DFT results

We ran GGA-PBE on NbTiCSi (R3m, No. 160) (at a pressure of 10 GPa) and found that its atomic volume is 13 Å³ per atom.
We ran MACE-MPA-0 (machine-learned potential) on HoB2 (P6/mmm, No. 191) and found that its atomic volume is 12 Å³ per atom. Experiment gives HoB2 (P6/mmm) a volume of 11.85 Å³/atom (diffraction).
When Pb2ZrTiO6 (I4/m) (+2.4% biaxial strain in the (001) plane) is calculated with MACE-MPA-0 (machine-learned potential), the atomic volume is 14 Å³ per atom.
When MoTaS4 (P-6m2, No. 187) is calculated with rev-vdW-DF2, the atomic volume is 19 Å³ per atom.